Computed values

Q: What does HSE06 give for CsHO (Cmc21) (-1.5% isotropic strain within the (001) plane)?
A: The cell volume per atom is 19 Å³ per atom.

Q: What does r2SCAN give for Li2SiS3 (Cmc21) (pressure: 4 GPa)?
A: The lattice parameter along the a axis is 11.29 angstrom, the b lattice parameter is 6.553 angstrom, the c-axis length is 5.837 angstrom, the mass per unit volume is 2.125 g/cc, the ⟨d_NN⟩ is 2.169 angstrom and the smallest first-neighbour distance of lithium is 2.337 angstrom.
Measurements on Li2SiS3 (Cmc21) find a = 11.664, b = 6.735, c = 5.926 Å (300 K, powder X-ray diffraction, on the paper's own axes). Measurements on Li2SiS3 (equilibrium orthorhombic, Cmc21) at ambient pressure find a density of 1.97 g/cm³ (calculated from lattice parameters).

Task: estimate the PBEsol+DMFT result for CdI2-type NiO2.
Answer: largest persistent d-electron local moment in the paramagnet 0.000 μB and largest unscreened (instantaneous) d-shell local moment 1.198 μB

Task: estimate the PBEsol result for Zn2Mg2BeTe5 (R3m).
Answer: formation energy -0.5 eV atom⁻¹